Calculated properties

| crystal | space group | system | functional | computed smallest direct gap [eV] | lab value |
|---|---|---|---|---|---|
| ordered Hg0.5Zn0.5S | #186 | under 4.5 GPa pressure | PBE | 0.482 | - |
| NbLiO2 | #194 | ε_biax = +1% in the (0001) plane | r²SCAN | 1.751 | - |
| cubic WO3 | - | +1% uniaxial deformation along [001] | GLLB-SC | 2.998 | unstrained WO3 (P21/c): smallest direct gap = 3.5 eV (direct optical gap, photoelectrochemical) |
| ZrHfSiGeO8 | #119 | +3% uniaxial deformation along [110] | PBE | 4.653 | - |
| SnTiSr2O6 | #123 | - | PBEsol0 | 4.562 | - |
| ordered Ga1.5Al0.5O3 | #146 | +3% (0001) biaxial strain, out-of-plane dimension fixed | PBE0@PBE | 4.660 | Ga1.5Al0.5O3 (alloy, monoclinic beta, C2/m): band gap = 5.15 eV (film, XPS energy loss onset) |
| AuAlF4 | Cmmm | on the lattice of AgAlF4 | GW (G0W0 from PBE) | 3.120 | - |
| Al3BN4 | #156 | - | HSE06@PBE | 5.454 | - |
| ordered Cd0.75Mg0.25Se | #215 | - | optB86b-vdW | 0.960 | - |
| Sn2SiGeO8 | P1 | -0.8% biaxial strain in the (010) plane | r²SCAN | 3.260 | - |
| Ba3SiS | P3m1 | at 2 GPa | PBE+SOC | 0.435 | - |
| Zr5SiN8 | #82 | - | PBE0@PBE | 3.186 | - |